Simulation summary

ReNiAs2 (P21/m), no spin
functional: r²SCAN
mean atomic volume: 14.8 Å^3/atom

orthorhombic B2KNbO6 (Pmn21, orthorhombic)
functional: r²SCAN
mean atomic volume: 13.6 Å^3/atom

HgIn2Se4 (I-4)
functional: GGA-PBE
mean atomic volume: 30.5 Å^3/atom
lab value: volume 28.00 Å³/atom (diffraction)

orthorhombic AlH2Rb (Cmcm, orthorhombic)
functional: HSE
mean atomic volume: 21.6 Å^3/atom

hexagonal Os3ReTb2 (P63/mmc, hexagonal)
functional: GGA-PBE
mean atomic volume: 18.3 Å^3/atom

Tl3Co4F13 (I4/mmm)
functional: r²SCAN
mean atomic volume: 13.3 Å^3/atom

orthorhombic BiLiO2 (Iba2, orthorhombic)
functional: r²SCAN+rVV10
mean atomic volume: 14.5 Å^3/atom
lab value: BiLiO2 (Ibam): volume 14.51 Å³/atom (diffraction)

orthorhombic Li2Mn6Na3P6 (Cmm2, orthorhombic)
functional: GGA-PBE
mean atomic volume: 17.6 Å^3/atom

Tl2WO4 (Fdd2)
functional: GGA-PBE
mean atomic volume: 22.6 Å^3/atom

HfNbN2 (P4/mmm), no spin
functional: r²SCAN
mean atomic volume: 11.2 Å^3/atom

trigonal B2C2Li3Si (P3m1, trigonal)
functional: r²SCAN
mean atomic volume: 9.2 Å^3/atom

orthorhombic BrClCu (Cmc21, orthorhombic)
functional: r²SCAN+D4
mean atomic volume: 23.7 Å^3/atom

Ge5B2O13 (C2)
functional: GGA-PBE
mean atomic volume: 28.9 Å^3/atom

tetragonal As2F12Mn (I-42d, tetragonal)
functional: r²SCAN+U
mean atomic volume: 14.3 Å^3/atom

trigonal CrMnO6Sb (P312, trigonal)
functional: GGA-PBE
mean atomic volume: 10.4 Å^3/atom

triclinic B2P6Ru (P1, triclinic)
functional: r²SCAN
mean atomic volume: 13.8 Å^3/atom